DFT results

PBE0@PBE gives LaYAl2O6 [I-42m] ((100)-plane biaxial strain: +2%) a theoretical minimum direct band gap of 5.981 eV.
Measurements on unstrained CdGa2Se4 (I-4) find a smallest direct gap of 2.5 eV (direct, photoconductivity). hybrid DFT (HSE06) gives defect chalcopyrite CdGa2Se4 [I-4] ((001)-plane biaxial strain: +1.5%) a theoretical minimum direct band gap of 2.392 eV.
PBE0 gives YGaN2 [P-4m2] a theoretical minimum direct band gap of 3.527 eV.
WC gives Na4SiCO6 [C2] a theoretical minimum direct band gap of 2.970 eV.
In experiments on LaZrNO2 (Pnma), the band gap is 2.8 eV. HSE06@PBE predicts that LaZrNO2 [Pmma] has a theoretical minimum direct band gap of 2.528 eV.
GW (G0W0@LDA) gives InScN2 [P3m1] (+2% uniaxial strain along [1-100]) a theoretical minimum direct band gap of 2.188 eV.
DFT (LDA) predicts that CdSnO2 [P4mm] has a theoretical minimum direct band gap of 0.961 eV.
hybrid DFT (HSE06) predicts that HfSiO4 [P-3m1] has a theoretical minimum direct band gap of 5.336 eV.
GW (G0W0@LDA) gives AuSbF4 [Cmmm] a theoretical minimum direct band gap of 2.697 eV.
HSE06@PBE gives a sheet of SnZnSe2 a theoretical minimum direct band gap of 2.244 eV.
SCAN gives Hf2Sn2PtS10 [P3m1] (constrained to the Hf2Sn2PtSe10 lattice) a theoretical minimum direct band gap of 1.475 eV.
rev-vdW-DF2 predicts that Al5BN6 [P3m1] (P = 10 GPa) has a theoretical minimum direct band gap of 4.612 eV.
PBE0 predicts that Sr2ZrSnO6 [I4/m] has a theoretical minimum direct band gap of 6.578 eV.
HSE06@PBE gives Li2NbAsO6 [R3] a theoretical minimum direct band gap of 4.865 eV.
hybrid DFT (HSE06) gives In2Ga2PAs2Sb [Pmm2] (+1.6% [001] uniaxial strain, lateral dimensions fixed) a theoretical minimum direct band gap of 0.514 eV.
mBJ predicts that Al3PAs2 [Imm2] (P = 1.5 GPa) has a theoretical minimum direct band gap of 2.306 eV.
PBE+D3 gives GeSiAs2Cl2 [C2] ((001)-plane biaxial strain: +2.25%) a theoretical minimum direct band gap of 1.279 eV.
PBEsol0 gives Sc2ZnSnO6 [P-6m2] a theoretical minimum direct band gap of 2.506 eV.
DFT-PBEsol predicts that PbZrO3 [P4mm] (+1.5% (001) biaxial strain, out-of-plane dimension fixed) has a theoretical minimum direct band gap of 2.537 eV.
Experiment gives PbSe0.5Te0.5 (alloy, Fm-3m) a band gap of 0.3 eV (300 K, optical gap). HSEsol gives Pb2SeTe [P-4m2] a theoretical minimum direct band gap of 1.118 eV.
B3LYP gives HfTiSi2C4 [P3m1] a theoretical minimum direct band gap of 2.363 eV.
HSE06+D3(BJ)-ATM predicts that Sc2InGaO6 [R3] ((11-20)-plane biaxial strain: -2%) has a theoretical minimum direct band gap of 5.614 eV.
DFT (LDA) predicts that SrAl2B2O7 [R32] (on the lattice of BaAl2B2O7) has a theoretical minimum direct band gap of 4.328 eV.
HSE06@PBE gives PbHg4S5 [Imm2] ((100)-plane biaxial strain: -2%) a theoretical minimum direct band gap of 1.436 eV.